DFT results

Compound & Symmetry & System & measured & Method & Remark & Result \\
\hline
Li₂Ba₃C₆S₄ & R-3m, rhombohedral & - & - & r2SCAN+rVV10 & - & frequency of the lowest-lying optic mode at the zone centre -18 1/cm; highest zone-centre vibrational wavenumber excluding the longitudinal-optical (LO) shift 1580 1/cm \\
KSbO2 & C2/c & - & - & DFT-HSE06 & - & calculated smallest direct gap 2.91 eV \\
BaThAs₂ & P6₃/mmc, hexagonal & - & - & r2SCAN+rVV10 & - & atomic volume 31.5 Å³/atom \\
Zr4MoBeSi2 & I4/mcm & - & - & DFT-r2SCAN & - & net spin moment 0.10 μB/atom \\
Zr₂FeH₅ & Cmcm, orthorhombic & - & - & DFT-r2SCAN & - & density 5.89 g cm⁻³; energy above the convex hull of competing phases 43 meV/atom; crystal binding energy relative to isolated atoms 3.90 eV atom⁻¹; electronic DOS g(E_F) 0.27 per eV per atom \\
K₃La₂Ir₂O₁₂ & P-4, tetragonal & - & - & DFT-r2SCAN & - & largest site-resolved magnetic moment 0.51 Bohr magnetons; net magnetization 0.00 T; abs((N_↑ − N_↓)/(N_↑ + N_↓)) at E_F 0.0 %; E(lowest non-FM order) − E(FM) -8 meV per magnetic atom \\
ZnPt₃O₆ & Cmmm, orthorhombic & - & - & DFT-r2SCAN & - & atomic volume 11.2 Å³/atom \\
ordered Cs₀.₅K₀.₅ClO₄ & P4, tetragonal & - & - & DFT-HSE06 & - & ΔH_f -0.61 eV atom⁻¹ \\
EuSiF6 & R-3m & - & - & r2SCAN+rVV10 & - & density 5.31 g cm⁻³; energy above the convex hull of competing phases -73 meV/atom; crystal binding energy relative to isolated atoms 5.37 eV atom⁻¹ \\
Sr(N₃)₂ & I4/mmm, tetragonal & - & - & DFT-r2SCAN & - & atomic volume 15.8 Å³/atom \\
NiSn(OH)₆ & R3, rhombohedral & - & - & r2SCAN+U+rVV10 & - & density 4.10 g cm⁻³; energy above the convex hull of competing phases 13 meV/atom \\
KTiAs & P4/nmm, tetragonal & - & - & r2SCAN+rVV10 & the magnetic order is undecided & largest site-resolved magnetic moment 1.33 Bohr magnetons; net magnetization 0.30 T; abs((N_↑ − N_↓)/(N_↑ + N_↓)) at E_F 21 %; E(lowest non-FM order) − E(FM) 0.0 meV per magnetic atom \\
Ca2Fe2O5 & Pmc21 & - & - & a study of an altermagnet's splitting in HSE06 (with r2SCAN's k-mesh correction) & from a coarse k-mesh & mean altermagnetic spin-splitting energy calculated with the HSE06 hybrid functional 0.038 eV \\
PdO2 & P42/mnm & double counting: following, kelvin: 600 & - & PBEsol+DMFT at 600 K & - & relative DMFT spectral weight of the magnetic ions at the poorer gap edge (taken as 0 for no gap or a gap set by a wide band) 0.0 % \\
spinel Mn₂SnO₄ & - & - & - & r2SCAN+U & - & ΔH_f -1.92 eV atom⁻¹ \\
ScZrPt2In & P42/mnm & - & - & DFT-r2SCAN & - & ΔH_f -1.11 eV atom⁻¹ \\
MgVB4 & Pmmm & no spin & - & DFT-r2SCAN & - & density 3.90 g cm⁻³; crystal binding energy relative to isolated atoms 5.65 eV atom⁻¹; electronic DOS g(E_F) 0.19 per eV per atom \\
CrO₃ & P-1, triclinic & - & CrO3 (Ama2): density 2.8 g/cm³, cohesive energy 1733.6 kJ/mol (standard enthalpy of atomisation at 298 K) & r2SCAN+rVV10 & - & density 3.39 g cm⁻³; crystal binding energy relative to isolated atoms 4.65 eV atom⁻¹ \\
elpasolite Cs₂NaLaCl₆ & Fm-3m, cubic & - & - & r2SCAN0 & - & net spin moment 0.00 μB/atom \\
alpha-CaAlF₅ & - & - & volume 13.09 Å³/atom (diffraction) & DFT-r2SCAN & - & atomic volume 13.1 Å³/atom \\
Rb₂Zn₃Ga₃As₆ & R32, rhombohedral & - & - & DFT-PBEsol & - & ΔH_f -0.32 eV atom⁻¹ \\
HfNi₂IrB₂ & P6₂22, hexagonal & - & - & DFT-r2SCAN & - & ΔH_f -0.66 eV atom⁻¹ \\
NH4NiF3 & I4/mcm & - & - & DFT-r2SCAN & - & ΔH_f -1.39 eV atom⁻¹ \\
Ra₂TiPoO₆ & Fm-3m, cubic & - & - & r2SCAN, harmonic & - & lowest Γ-point optical phonon frequency (r2SCAN, negative if imaginary) -190 1/cm; r2SCAN maximum zone-center phonon frequency without the nonanalytic correction 701 1/cm; lowest phonon frequency at cell-doubling wave vectors from r2SCAN (negative values denote imaginary modes) -189 1/cm; largest-magnitude imaginary frequency in the r2SCAN phonon spectrum (shown as negative, 0 if none) -190 1/cm; max. phonon freq. (r2SCAN) 701 1/cm; wavenumber of the octahedral tilting mode at the r2SCAN level (negative when imaginary) 123 1/cm \\